DFT results

| Compound | Space group | Case | Method | Result | lab value |
|---|---|---|---|---|---|
| rubidium difluoroiodate | Pca2₁, no. 29 | - | r2SCAN+rVV10 | ΔEf -1.6 eV/atom | formation enthalpy = -875.3 kJ/mol, or -1.512 eV/atom (298 K, solution calorimetry) |
| alpha-caustic soda | - | - | HSE06+D3 | calculated energy gap 5.1 eV | - |
| AgCl₆CsPd | F4̄3m, no. 216 | - | r2SCAN, averaged at 300 K | average hole effective mass 0.587 m₀ | - |
| H₄NaTh | P4/mmm, no. 123 | - | r²SCAN | calculated density 5.35 g/cm3; energy relative to competing phases 78 meV per atom; cohesive energy (E_coh) 3.12 eV/atom; total density of states (TDOS) at EF 0.26 per eV per atom | - |
| Au₃Cs | P6/mmm, no. 191 | element: Au | r2SCAN, with a core hole | mean EB(Au 4f7/2) with the core hole included 84.03 eV; largest Au 4f7/2 core-level shift between any two sites 0.00 eV | - |
| SrBi | Pm-3m | - | LDA | volume per atom 33 A^3/atom | - |
| potassium iodate | Cm, no. 8 | - | r²SCAN | volume per atom 18 A^3/atom | KIO3 (P1): volume = 17.76 Å³/atom (diffraction) |
| beryllium chromate | I4̄, no. 82 | - | r²SCAN | magnetic moment 0.0 μB/atom | - |